## LaYO3 (#164), (11-20) slab, t_film = 7.6 Å
GGA-PBEsol results
ionization energy: 4.13 eV

## orthorhombic BaCl2, (001) slab, t_film = 4.7 Å
PBE0@PBE results
theoretical bandgap energy: 7.82 eV

## 3R-NbSe2 (R3m), sheet, 2 layers
GGA-PBEsol results
remark: doubtful: the result may have an error that comes from the set-up or the analysis
work function φ: 5.63 eV
experiment: NbSe2 (P63/mmc): work function = 5.9 eV

## fluorite-type CoSi2, germanium on the silicon site, on 1 of 16 sublattice sites
LDA results
near-Fermi-level density of states (DOS, window half-width ≈ 0.4 eV): 0.378 states/eV per atom

## La2Zn6Sn2Ge (#38)
GGA-PBEsol results
average volume per atom: 20.4 Å³/atom

## Pt2Se3Te (#156), nanosheet, 1-layer
LDA results
remark: doubtful: so small a gap may close between the k-points
theoretical bandgap energy: 0.03 eV

## MgZn3O4 (P3m1), Ag substituting for Zn (site 4 of 6), 16.7% Ag
GGA-PBEsol results
total magnetization of the cell: 0.998 μ_B
maximum atom-resolved spin moment: 0.466 μ_B

## Hg2GeSe4 (#5)
GGA-PBEsol results
average volume per atom: 26.1 Å³/atom
experiment: Hg2GeSe4 (I-4): volume = 25.93 Å³/atom (diffraction)

## Mg2Zn3O5 (#160), neutral magnesium vacancy (site 1 of 2), supercell size: 30 atoms, reference: pure elements
GGA-PBE results
formation energy E_f: 8.11 eV

## TiMoC (P3m1), (11-20) surface, 4.5 Å film
GGA-PBE results
mean distance to the closest neighbouring atom: 2.041 Å
distance between the top and bottom atomic planes of the slab: 2.999 Å
closest atom–atom distance: 2.008 Å

## Ba2SrCaTi4O12 (#139)
GGA-PBEsol results
remark: doubtful: the cell and its end members may not have kept one structure
ΔE_mix vs. P4/mmm BaSrTi2O6 and P4/mmm BaCaTi2O6: 0.340 meV/atom

## TiCo2Al (#123), (110) slab, t_film = 8.3 Å
GGA-PBE results
net magnetic moment μ: 0.00 μ_B/atom